HfOsP (P-62m): calculated and measured properties

Lattice constant c. Calculations give 3.837 Å with r²SCAN. Measurements give 3.792 Å (powder X-ray diffraction).

Band gap. Calculations give 0.00 eV with HSEsol, 0.00 eV with BLYP, 0.00 eV with TM, 0.00 eV with HSE, 0.00 eV with r²SCAN and 0.00 eV with GGA-PBEsol. Measurements give 0 eV (Fe2P type, a metal, no gap).

Lattice constant a. Calculations give 6.381 Å with r²SCAN. Measurements give 6.417 Å (ordered Fe2P type).